GLLB-SC predicts that Ge₂Bi₃SbTe₈ (space group No. 6) has a mean electron mass of 0.14 m_e.
PBE predicts that a neutral Te_Zn center in ZnTe (space group No. 119) ((001) biaxial strain ε = -1%, 32-atom cell, Te-rich limit) has a defect formation energy of 1.7 eV.
PET-MAD-S 1.6+D3(BJ) (machine-learned potential) predicts that In₄Te₂SeS (space group No. 6) has a lowest optical phonon at the zone centre (negative if imaginary) of 36.74 cm⁻¹.
PBEsol predicts that the (010) facet of α-V₂O₅ (11.5 Å thin film) has an ionization energy of 6.6 eV.
PBEsol gives a neutral V_Ga center (next to 1 As and 3 P) in CuPt-ordered Ga₂PAs (28-site supercell) (remark: doubtful) a net spin moment of the cell of 0.000 μB and a largest spin moment on one atom of 0.000 μB.
PBE+D3(BJ) gives the (001) facet of Sn₂MgO₅ (space group No. 63) (10.2 Å thin film) an electron affinity of 5.4 eV.
PBE+D3(BJ) predicts that a Se_Bi center in BiIn₂F (space group No. 129) (Se doping level: 12.5%) has a lattice constant a of 4.080 Å, a lattice constant c of 12.06 Å, a mean distance from the doped site to its 5 nearest neighbours of 2.899 Å and a change in volume per atom of -1.050 %.
LDA gives a neutral Ga vacancy in InGaS2 (space group P-6m2) (32-atom cell) (remark: doubtful) a net spin moment of the cell of 0.492 μB and a largest spin moment on one atom of 0.066 μB.
rVV10 predicts that a nanosheet of MoWO₆ (space group No. 6) (thickness of 2 layers) has a cleavage energy of 0.5 J/m2.
LAK predicts that a neutral V_Mo center (site 2 of 2) in Mo₃TiS₈ (space group No. 187) (36-site supercell) has a density of states within about 0.4 eV of the Fermi level of 0.349 states/eV per atom.
r²SCAN+rVV10 predicts that a nanosheet of BiLiCl₂Br₂ (space group No. 65) (1 ML) has an energy of formation of -1.3 eV/atom.
r²SCAN predicts that the (110) facet of Au₄Ti (space group No. 87) (9.1 Å thin film) has a work function of 4.9 eV.
Measurements on Na2SO4 (Fddd) find a formation enthalpy of -328.1 kcal/mol, or -2.033 eV/atom. PBEsol+D3(BJ) predicts that thenardite (Na₂SO₄) (space group No. 70) (remark: doubtful: it includes the strain energy of another functional's geometry) has an energy of formation of -2.0 eV/atom.
PBEsol gives spinel Cr₂CoO₄ (remark: doubtful: the moment doesn't fit the electron count, so bands are partly filled on this k-mesh) a largest spin moment on one atom of 2.851 μB.
Measurements on LaOCl (P4/nmm) find a = 4.12, c = 6.883 Å (293 K, diffraction) and a density of 5.41 g/cm³. PBE predicts that matlockite-type LaOCl has a lattice constant a of 4.129 Å, a lattice constant c of 6.986 Å, a density of 5.307 g/cm³, a mean distance to the nearest neighbour of 2.661 Å and a mean distance from La to its 4 nearest neighbours of 2.394 Å.
HSE06 predicts that the (11-20) surface of ScAlN2 (space group P3m1) (6.7 Å film) has a calculated smallest direct gap of 3.212 eV.